{"formula": "m-ZrO2", "xc": "PBE0@PBE", "theoretical band gap [eV]": 6.31, "experiment": "band gap = 5.5 eV"}
{"formula": "TaMoN2", "sg": "P3m1", "xc": "PBE", "density of states within about 0.4 eV of the Fermi level [states/eV per atom]": 0.328}
{"formula": "RhAl3(111) surface", "sg": "Pm-3m", "case": "8.9 Å slab", "xc": "PBE", "remark": "doubtful: it includes the strain energy of another functional's geometry", "surface energy [J/m2]": 0.66}
{"formula": "Li3Ga2AlS5O", "sg": "Cm", "xc": "PBEsol", "formation energy [eV/atom]": -1.19}
{"formula": "Ni2GeSi", "sg": "P21", "xc": "PW91", "density of states within about 0.2 eV of the Fermi level [states/eV per atom]": 0.395}
{"formula": "CuAu-ordered InGaP2", "sg": "P-4m2", "xc": "GFN1-xTB (tight binding)", "volume [Å³/atom]": 24.1}
{"formula": "Ti2HfCN2", "sg": "I4/mmm", "xc": "PW91", "theoretical band gap [eV]": 0.00}
{"formula": "Fe2CoNi2", "sg": "I4mm", "xc": "PBEsol", "lattice constant a [Å]": 2.457, "lattice constant c [Å]": 17.77, "density [g/cm³]": 8.916, "mean distance to the nearest neighbour [Å]": 2.452, "shortest distance between two atoms [Å]": 2.445}
{"formula": "Mn2FeNi", "sg": "P4/mmm", "xc": "PBEsol", "magnetic moment [μB/atom]": 1.85}
{"formula": "LaIr2Si2(100) surface", "sg": "P4/nmm", "case": "6.3 Å slab", "xc": "PBEsol", "surface energy [J/m2]": 1.73}
{"formula": "Nb3CN2", "sg": "I4/mmm", "xc": "LAK", "density of states within about 0.4 eV of the Fermi level [states/eV per atom]": 0.425}
{"formula": "Ge2SSe", "case": "neutral vacancy on the S sublattice in a sheet, supercell size: 32 atoms", "xc": "LDA", "remark": "doubtful", "electron affinity [eV]": 3.91}
{"formula": "L12 PdCu3(111) surface", "case": "6.4 Å slab", "xc": "PW91", "remark": "doubtful: it includes the strain energy of another functional's geometry", "surface energy [J/m2]": 1.31}
{"formula": "GaP", "sg": "R-3m", "case": "neutral P-on-Ga antisite, under +0.75% of biaxial strain in the (0001) plane, 28-atom cell, P-rich", "xc": "PET-OMat-S (machine-learned potential)", "formation energy [eV]": 1.08}
{"formula": "Heusler MnNi2Sb(110) surface", "sg": "Fm-3m", "case": "4.2 Å slab", "xc": "r²SCAN", "work function [eV]": 4.32}
{"formula": "Zr2CS MAX phase", "sg": "P63/mmc", "case": "N-for-C substitution, N doping level: 25%", "xc": "WC", "density of states within about 0.4 eV of the Fermi level [states/eV per atom]": 0.297}